Simulation summary

At the DFT-PBEsol level, rhombohedral AlBiO6Zn2 (R3, rhombohedral) (biaxial ε_∥ = -3%, (11-20) plane) shows a volume per atom of 10.5 Å^3/atom.

At the PET-OMat-S (machine-learned potential) level, rhombohedral Fe5Mn3 (R32, rhombohedral) shows a volume per atom of 11.3 Å^3/atom.

According to DFT-PBEsol, monoclinic In2Ir (C2/m, monoclinic) has a volume per atom of 19.8 Å^3/atom.

According to rev-vdW-DF2, ScTiSnN (P-3m1) has a volume per atom of 15.6 Å^3/atom.

At the Stillinger-Weber (force field) level, rhombohedral ordered CdS0.5Se0.5 (R3m, rhombohedral) (biaxial ε_∥ = -1.5%, (0001) plane) shows a volume per atom of 25.7 Å^3/atom.

At the r2SCAN+D3(BJ) level, rhombohedral Bi2Se3 (R-3m) (-1.2% uniaxial strain along [11-20]) shows a volume per atom of 28.9 Å^3/atom. Experimentally, unstrained Bi2Se3 (R-3m) has a volume of 28.38 Å³/atom (diffraction).

According to MACE-MPA-0 (machine-learned potential), tetragonal NbSe4 (P4/mcc, tetragonal) has a volume per atom of 23.1 Å^3/atom.

According to HISS, hexagonal MoN5Nb4 (P-6m2, hexagonal) has a volume per atom of 10.4 Å^3/atom.

According to DFT-r2SCAN, monoclinic Ca4FeMnN4 (Cm, monoclinic) (remark: not the ground state; doubtful) has a volume per atom of 15.5 Å^3/atom.

According to rev-vdW-DF2, trigonal N4TiV2W (P3m1, trigonal) has a volume per atom of 9.3 Å^3/atom.

At the DFT-PBEsol level, tetragonal Fe5S4 (I4/m, tetragonal) shows a volume per atom of 12.0 Å^3/atom.

According to DFT-r2SCAN, orthorhombic Hf3Mg3NiPd5 (Cmm2, orthorhombic) has a volume per atom of 17.1 Å^3/atom.

According to AM05, SrAuP (P-6m2) has a volume per atom of 22.7 Å^3/atom.

According to mBEEF, Cd2PbS2Te (Imm2) has a volume per atom of 31.3 Å^3/atom.

At the DFT-r2SCAN level, tetragonal ordered SrAgSi0.5Ge0.5 (P4mm, tetragonal) shows a volume per atom of 24.8 Å^3/atom.

At the DFT-PBEsol level, orthorhombic CLu3 (Immm, orthorhombic) shows a volume per atom of 21.9 Å^3/atom.

At the r2SCAN+SOC level, trigonal BC2Zr6 (P-31m, trigonal) shows a volume per atom of 17.9 Å^3/atom.

At the vdW-DF-cx level, monoclinic Au2Cl2CsI (P21/m, monoclinic) shows a volume per atom of 29.8 Å^3/atom.

At the DFT-PBEsol level, rhombohedral BiMg2O6Y (R3, rhombohedral) shows a volume per atom of 12.2 Å^3/atom.

According to DFT (LDA), Cd3MgSTe3 (R3m) has a volume per atom of 31.0 Å^3/atom.

At the DFT-PBEsol level, tetragonal AuCuNb2V (I4mm, tetragonal) (remark: doubtful: it relaxed to a cell whose proportions differ from the given one's by over 8%) shows a volume per atom of 15.3 Å^3/atom.

According to DFT-r2SCAN, hexagonal CrPt5 (P-62m, hexagonal) (remark: not the ground state) has a volume per atom of 15.1 Å^3/atom.

At the DFT-r2SCAN level, orthorhombic ordered In0.8Al0.2P0.2As0.8 (Imm2, orthorhombic) shows a volume per atom of 26.7 Å^3/atom.

At the DFT-PBEsol level, PdPtAuCu2 (Cm) (at 10 GPa) shows a volume per atom of 13.4 Å^3/atom.

At the PET-MAD-S 1.6 (machine-learned potential) level, KLiCdTe2 (P3m1) shows a volume per atom of 31.8 Å^3/atom.

According to SCAN+rVV10, rhombohedral Br6Li2PRb (R-3, rhombohedral) has a volume per atom of 30.6 Å^3/atom.

At the SevenNet-0 (machine-learned potential) level, Cr3Si (Fm-3m) (-1.6% uniaxial strain along [001]) shows a volume per atom of 11.3 Å^3/atom. As measured, unstrained Cr3Si (Pm-3n) has a volume of 11.81 Å³/atom (diffraction).

At the r2SCAN+SOC level, ε-Ag3Sn (Pmmn, orthorhombic) (ε_[010] = -1.5%, uniaxial) shows a volume per atom of 18.7 Å^3/atom. In the lab, unstrained Ag3Sn (Pmmn) shows a volume of 18.49 Å³/atom (diffraction).

According to optB88-vdW, tetragonal Ag2Y (I4/mmm, tetragonal) has a volume per atom of 21.7 Å^3/atom.

At the PET-MAD-S 1.6 (machine-learned potential) level, In4TeS3 (Pm) shows a volume per atom of 26.9 Å^3/atom.

According to SCAN+rVV10, orthorhombic Li2NaO9 (Imm2, orthorhombic) has a volume per atom of 9.9 Å^3/atom.

According to vdW-DF-cx, bcc Cu has a volume per atom of 11.5 Å^3/atom. In the lab, Cu (Fm-3m) shows a volume of 11.81 Å³/atom (diffraction).